Formula  Symmetry  System  experiment  Functional  Remark  Result
Ga4PN3  P3m1, no. 156  -  -  DFT-PBEsol  doubtful: it includes the strain energy of another functional's geometry  energy of mixing from GaN and GaP in the P63mc structure 193.8 meV/atom
CsNaPdI2Br4  I-4m2, no. 119  -  -  DFT-r2SCAN  -  mean electron effective mass 0.18 m_e
Ti2Ag(001) surface  I4/mmm, no. 139  5.9 Å thick layer  -  DFT (LDA)  -  work function 4.35 eV
Al4SiO8  C2/m  -  Al4SiO8 (mullite, Pbam): band gap 7.7 eV (single crystal, electron energy loss)  PW91  -  calculated widest gap near the Fermi level 4.397 eV; calculated gap between filled and empty levels 4.397 eV
sodium ferrite (NaFeO2)  C2/m, no. 12  substitutional barium impurity at the sodium site, 1-in-8 replacement  -  DFT-PBE  doubtful: the moment doesn't fit the electron count, so bands are partly filled on this k-mesh  calculated gap between filled and empty levels 0.000 eV
hafnium oxide (HfO2)  -  neutral oxygen vacancy in a sheet, supercell of 36 atoms  -  DFT-PBE  doubtful  ionization energy 4.65 eV
Ge7C(11-20) surface  P3m1, no. 156  3.8 Å thick layer  -  DFT-r2SCAN  -  electron affinity 4.40 eV
hexagonal close-packed aluminum(10-10) surface  -  9.8 Å thick layer  -  DFT-PBE  -  density of states within about 0.4 eV of the Fermi level 0.468 states/eV per atom
Co3Pt2Cu3  P-4m2, no. 115  substitutional silver impurity at the platinum site (next to 8 Co and 4 Cu), dopant: Ag, 25%  -  DFT-r2SCAN  -  density of states within about 0.4 eV of the Fermi level 0.771 states/eV per atom; spin polarisation near the Fermi level -70.06 %; net spin moment of the cell 12.96 μB; largest spin moment on one atom 2.093 μB
rutile-type ruthenium dioxide  -  neutral oxygen vacancy, 24-atom supercell, Ru-rich conditions  -  DFT-PBEsol  -  formation energy 2.21 eV
L10 AuAg(110) surface  -  8.2 Å thick layer  -  PW91  -  calculated band gap 0.00 eV
ZrSiSe  P4/nmm  (100) surface, 7.2 Å film  -  DFT-r2SCAN  -  surface energy 1.56 J/m2
YTaO4  P21/c  -  YTaO4 (P2/c): volume 12.25 Å³/atom (diffraction)  DFT-PBE  -  volume 13.4 Å³/atom
CsBr  I4/mmm  Te substituting for Br, under -1.5% of biaxial strain in the (001) plane, 1 in 16  -  DFT-PBE  -  net spin moment of the cell 1 μB
ordered Ta0.25Nb0.75C  Pm-3m, no. 221  -  -  LAK  -  density of states within about 0.4 eV of the Fermi level 0.337 states/eV per atom; energy of mixing from TaC and NbC in the Fm-3m structure -2.753 meV/atom
B1 cesium iodide(001) surface  -  11.4 Å thick layer  CsI (Pm-3m): ionisation energy 6.4 eV (photoemission threshold)  DFT-PBEsol  -  ionization energy 5.47 eV
SnPtTe4(100) surface  C2/m, no. 12  10.9 Å thick layer  -  DFT-PBE  -  work function 4.41 eV
ordered Cd0.5Zn0.5S0.5Se0.5  P3m1, no. 156  -  -  DFT-PBEsol  -  volume 23.5 Å³/atom
La2Al2I  P63/mmc  neutral I interstitial, 40-atom cell, from the pure elements  -  DFT-PBE  doubtful: it includes the strain energy of another functional's geometry  formation energy 0.58 eV
ordered Zr0.5Ti0.5O2(100) surface  C2/m, no. 12  15.2 Å thick layer  -  revPBE  -  ionization energy 5.52 eV
nickel(II) sulfide (NiS)  P-3m1, no. 164  substitutional selenium impurity at the sulfur site, 1-in-18 replacement  -  DFT-PBE  -  density of states within about 0.4 eV of the Fermi level 0.750 states/eV per atom
In4Al4As3Sb5  Cm  -  -  DFT-PBEsol  -  lattice constant a 7.551 Å; lattice constant b 4.360 Å; lattice constant c 28.66 Å
vacancy-ordered double perovskite rubidium hexachloroplatinate  -  neutral platinum vacancy, supercell of 36 atoms  -  DFT-PBE  -  calculated widest gap near the Fermi level 0.267 eV; calculated gap between filled and empty levels 0.267 eV
fluorite-type Al2Cu  Fm-3m  Zn substituting for Al, 1 in 16  -  SCAN  -  density of states within about 0.4 eV of the Fermi level 0.265 states/eV per atom
CuTiGe(100) surface  Cmcm, no. 63  5.6 Å thick layer  -  DFT-PBE  -  surface energy 1.61 J/m2
NbRu3Al2  P-3m1, no. 164  -  -  DFT-PBE  -  bulk modulus 221 GPa
ordered Cd0.2Mg0.3Hg0.5S0.8Te0.1Se0.1  Pm, no. 6  -  -  DFT-PBEsol  -  mean distance from Hg to its 4 nearest neighbours 2.588 Å; mean distance from Mg to its 4 nearest neighbours 2.525 Å
Sr2MgB2O6  C2/m  (100) surface, 7.9 Å film  -  PBE0@PBE  -  electron affinity 0.62 eV
BaYbPBr(11-20) surface  R3m, no. 160  8.9 Å thick layer  -  DFT-r2SCAN  doubtful: it includes the strain energy of another functional's geometry  surface energy 0.66 J/m2
hcp silver  -  -  volume 17.81 Å³/atom (diffraction)  SCC-DFTB (tight binding)  -  volume 19.3 Å³/atom
ordered Mg0.75Cd0.25  -  (10-11) surface slab, thickness ≈ 7 Å, Hg substituted for the outermost Cd  -  revPBE  -  work function 3.00 eV
NbMo3CN3  P3m1  neutral N vacancy (site 1 of 3), 32-atom cell, from the pure elements  -  DFT-PBEsol  -  formation energy 2.39 eV